First-principles data

Crystal & Space group & Case & Method & Result & experiment \\
\hline
hexagonal Rb3Mg2FeF9 & #194 & - & PBE+U & magnetic moment 0.27 μ_B/atom & - \\
PbGeO3 & Cmcm & - & PBE+D3(BJ) & average volume per atom 12.4 A^3/atom & PbGeO3 (R-3): volume 17.08 Å³/atom (293 K, diffraction) \\
D022 TaAl3 & - & -2% uniaxial strain along [110] & DFT (PBEsol) & lowest q = 0 optical phonon frequency ν_opt (minus sign if imaginary) 163.3 cm-1 & - \\
BaSrTi2O6 & Cm & +3% shear strain between [100] and [010] & DFT (PBEsol) & computed band gap 1.97 eV & Ba0.5Sr0.5TiO3 (alloy, Pm-3m): optical gap 3.05 eV (film, spin-coated at 5500 rpm on Si, annealed at 850 C, Tauc plot from reflectance) \\